DFT results

[PBE0] Ga₅As₄Sb (R3m, no. 160), P = 6 GPa: calculated band-gap energy = 1.54 eV
[DFT-HSE06] K₂Ba₂BiSb (P4̄m2, no. 115): calculated band-gap energy = 1.46 eV
[optB86b-vdW] CsRb3AuBr3 (Amm2): calculated band-gap energy = 3.44 eV
[DD-r2SCANH] YBiO2I2 (P4mm): calculated band-gap energy = 3.19 eV
[WC] β-NiAl: calculated band-gap energy = 0.00 eV [experiment: band gap = 0 eV (CsCl structure, metallic, no gap)]
[r2SCAN+D4] ε-InSe, +2.4% (0001) biaxial strain: calculated band-gap energy = 0.35 eV [experiment: unstrained InSe (P-6m2): band gap = 1.31 eV (4 K, near-band-edge photoluminescence peak)]
[DFT-PBEsol] TiAu (P4/mmm): calculated band-gap energy = 0.00 eV
[MGGAC] CdTlAs₃O₆ (R3, no. 146): calculated band-gap energy = 3.49 eV
[SOGGA] VZr₂ (P6/mmm, no. 191): calculated band-gap energy = 0.00 eV
[DFT-HSE06] Cd₃Zn₂S₅ (R3m, no. 160): calculated band-gap energy = 2.32 eV
[DFT-HSE06] VWIr₂ (Cmmm, no. 65): calculated band-gap energy = 0.00 eV
[r2SCAN+SOC] L12 FePd₃, P = 7.5 GPa: calculated band-gap energy = 0.00 eV [experiment: FePd3 (Pm-3m) at ambient pressure: band gap = 0 eV (a metal, no gap)]
[DFT (LDA)] MgGeO₂ (P6₃mc, no. 186): calculated band-gap energy = 1.42 eV
[DFT-HSE06] TiPtGe (P6̄m2, no. 187): calculated band-gap energy = 0.00 eV
[HISS+SOC] WRhAl (P3₁12, no. 151): calculated band-gap energy = 0.00 eV
[DD-r2SCANH] Mg₂AgInSe₄ (I4̄2m, no. 121): calculated band-gap energy = 2.70 eV